Calculations on Zr2PdAl2 (space group P4/mbm) with r2SCAN+rVV10 yield a calculated band gap of 0.00 eV.

Calculations on Cu2CoSiSe4 (space group I-42m) with SCAN+rVV10 (remark: doubtful: it includes the strain energy of another functional's geometry) yield a formation energy of -0.32 eV per atom.

Experimentally, CaSi2 (P-3m1) has a = 3.85, c = 5.2 Å (diffraction). Experimentally, CaSi2 (R-3m) has a density of 2.5 g/cm³ (298 K). Calculations on EuGe2-type calcium disilicide (space group #164) with PBEsol yield a lattice constant a of 3.869 Å, a lattice constant c of 4.832 Å, a density of 2.551 g/cm³ and a mean distance to the nearest neighbour of 2.589 Å.

With LAK, we obtain for SrNi2Zn3 (space group P6/mmm) a calculated band gap of 0.00 eV.

Calculations on Al3In2ZnY3 (space group #189) with LDA yield a density of states within about 0.2 eV of the Fermi level of 0.431 states/eV per atom.

With HSE06, we obtain for SnHgAg2S3Se (space group #8) (uniaxially strained by +2% along [010], zero transverse strain) a calculated smallest direct gap of 0.857 eV, an energy relative to the unstrained cell of 2.238 meV/atom and a uniaxial stress, positive in tension of 1.500 GPa.

Calculations on Pb6MgSe7 (space group I4/mmm) with r²SCAN yield a lowest optical phonon at the zone centre (negative if imaginary) of -105.8 cm⁻¹.

Calculations on B2NP (space group #31) (under an applied pressure of 6 GPa) with r²SCAN yield a volume of 8.4 Å³ per atom.